First-principles data

ordered W0.5Mo0.5Se2 (space group P-6m2, No. 187); GFN1-xTB (tight binding); cell volume per atom: 19.3 Å^3/atom
indium monosulfide (InS) (space group Pnma, No. 62); DFT-PBE; calculated electronic band gap: 0.00 eV [lab value: InS (Pnnm): band gap = 1.9 eV (single crystal, 300 K, optical measurements)]
AuCuSn2 (space group P3m1); DFT-r2SCAN; cell length a: 4.256 Å; length of lattice vector c: 15.87 Å; mass density: 9.964 g/cm^3; nearest-neighbor distance averaged over all atoms: 2.663 Å; shortest center-to-vertex distance in the Sn coordination polyhedron: 2.735 Å; longest Sn–X distance (X = first-shell neighbor): 2.849 Å
PtZnO2 (space group P4/nmm); HSE06@PBE; calculated electronic band gap: 2.15 eV
InBPSb (space group R3m, No. 160), at 3 GPa; optB88-vdW; electron band mass: 0.34 m_e
In2Al2P3Sb (space group Cmm2), P2 order; DFT-PBEsol; relative energy vs. Cmm2 ordering: 0.000 meV per atom
Al7P2As5 (space group R3m, No. 160); DFT (LDA); electron band mass: 0.35 m_e
Mo3InS3 (space group P63/m); DFT-r2SCAN; formation energy from the elements: -0.62 eV atom⁻¹